DFT results

PBEsol gives Nb2VNi [Ama2] a cell volume per atom of 14.7 A^3/atom. GFN1-xTB (tight binding) predicts that Pd<sub>8</sub>Te [No. 139] (+2.25% axial strain in the [110] direction) has a cell volume per atom of 15.7 A^3/atom. PBEsol predicts that Au<sub>4</sub>Al<sub>5</sub> [No. 2] has a cell volume per atom of 16.2 A^3/atom. SevenNet-0 (machine-learned potential) gives RhNiCuIn<sub>2</sub> [No. 156] (under an applied pressure of 3 GPa) a cell volume per atom of 16.5 A^3/atom. PET-MAD-S 1.6 (machine-learned potential) gives AgPd2Zn [Fm-3m] (started as I4/mmm) a cell volume per atom of 15.1 A^3/atom. r2SCAN predicts that CoNiSi<sub>2</sub> [No. 26] (ε<sub>biax</sub> = +0.5% in the (001) plane) has a cell volume per atom of 11.7 A^3/atom. OFR2 gives LaZnGe [No. 194] a cell volume per atom of 22.5 A^3/atom. r2SCAN+D3(BJ) gives Zr3S2Te2Se2 [P1] (P1 order with 40% unlike pairs) a cell volume per atom of 27.0 A^3/atom. PBEsol predicts that TiVIr<sub>6</sub> [No. 187] has a cell volume per atom of 13.9 A^3/atom. PBEsol predicts that BeTl2PbTe4 [Fmm2] has a cell volume per atom of 29.4 A^3/atom. GFN1-xTB (tight binding) predicts that cubic titanium disulfide [No. 227] (ε<sub>biax</sub> = +1% in the (110) plane) has a cell volume per atom of 19.1 A^3/atom. Measurements on unstrained TiS2 (C2/m) find a volume of 39.12 Å³/atom (diffraction). r2SCAN predicts that PtZn<sub>2</sub>Ga [No. 194] has a cell volume per atom of 15.7 A^3/atom.